First-principles data

crystal; symmetry; theory; remark; result; experimental value
Al₃Au₄Y; P4/mmm, no. 123; r²SCAN; -; N(E_F) with SOC 0.47 per eV per atom; -
RuLuSr₂O₆; P2₁/c, no. 14; r²SCAN; -; asymptotic Curie temperature -219 K; Curie-Weiss temperature -353 K
AgCs₂P; Cmcm, no. 63; r2SCAN+rVV10; -; "closest Ag–P contact distance 2.44 Å; closest Cs–P contact distance 3.66 Å"; -
Al₃CuLa; I4mm, no. 107; r²SCAN; -; cell volume per atom 19.6 Å^3/atom; -
ZrYB₄; Immm, no. 71; r²SCAN; -; "bare Drude plasma energy 4.99 eV; smallest principal value of unscreened ħω_p 4.88 eV; lowest plasmon frequency 19.15 eV; solar energy absorption of an opaque layer 52 %; luminous transmittance T_lum for a 10 nm thin film 30 %; hyperbolic window width 0.00 eV"; -
Bi₂TlK₃S₆; C2/m, no. 12; r2SCAN+rVV10; -; "energy above the convex hull 23 meV per atom; cohesive energy 3.27 eV per atom; mass density 4.91 g cm⁻³; spin-orbit-corrected formation energy per atom -0.810 eV per atom"; -
C3H8ON2; Fdd2; r2SCAN+rVV10; -; valence-band separation E_v1 − E_v2 0.00 eV; -
Ga₄Ir₂ZrY; Amm2, no. 38; r²SCAN; -; "absorption cross section per unit volume of a small sphere in water from 400 to 700 nm 16 μm²/μm³; absorption cross section per unit volume of a small sphere in water from 700 to 1350 nm 5.5 μm²/μm³"; -
SnY₆Te₃S₂; C2/m, no. 12; r2SCAN+rVV10; -; "5s-projected electron count per Te site in the occupied bands 1.6; occupied Te 5s band centre relative to E_F -12.51 eV; 5p-projected electron count per Te site in the occupied bands 4.6; occupied Te 5p band centre relative to E_F -4.14 eV; 3p-projected electron count per S site in the occupied bands 4.6; occupied S 3p band centre relative to E_F -5.46 eV"; -
Sc₇Y; Immm, no. 71; r²SCAN; metallic, and in good metals electrons carry most of the heat; "B/G 1.63; longitudinal wave speed c_L 5.42 km s⁻¹; transverse wave speed c_T 3.15 km s⁻¹; average acoustic velocity 3.50 km s⁻¹; θ_Debye 351 K; minimal lattice thermal conductivity (k_min) 0.74 W/(m K)"; -
AlAcSrS₄; P2₁/m, no. 11; r2SCAN+rVV10; -; ΔH_f -2.10 eV per atom; -
Au₂Ca₃; P4/mbm, no. 127; r²SCAN; -; cell volume per atom 27.0 Å^3/atom; -
RhLaCaGe₂; C2/m, no. 12; r²SCAN; -; "lightness (L*) 72; redness (a*) 1; b* value 0.00; CIELAB chroma C* 1"; -
GaAuTi₂; P4/mmm, no. 123; r²SCAN; -; "lightness (L*) 76; redness (a*) -1; b* value 1; CIELAB chroma C* 1"; -
VSb₂ (vanadium diantimonide); C2/m, no. 12; r²SCAN; -; "V-site V_zz -3.13 ×10²¹ V/m²; electric field gradient asymmetry η at the vanadium nucleus 0.40; abs(C_Q) for V 3.94 MHz; max. NQR freq. (V) 0.830 MHz"; -
EuCeN₂; R3̄m, no. 166; r²SCAN; -; "absorption cross section per unit volume of a small sphere in water from 400 to 700 nm 11 μm²/μm³; absorption cross section per unit volume of a small sphere in water from 700 to 1350 nm 6.2 μm²/μm³"; -